CdVO3 (Pnma): theory against experiment

Net moment. Calculations give 0.2 μB/atom with PBEsol+SOC, 0.2 μB/atom with HSE, 0.2 μB/atom with BEEF-vdW, 0.2 μB/atom with r2SCAN+D3(BJ), 0.2 μB/atom with GGA-PBE, 0.2 μB/atom with PBE+U, 0.2 μB/atom with GGA-PBEsol, 0.2 μB/atom with r2SCAN+U and 0.2 μB/atom with r²SCAN. In the lab it is 0.2 μB/atom (roughly, at 2 K, by SQUID magnetometry, on a polycrystal).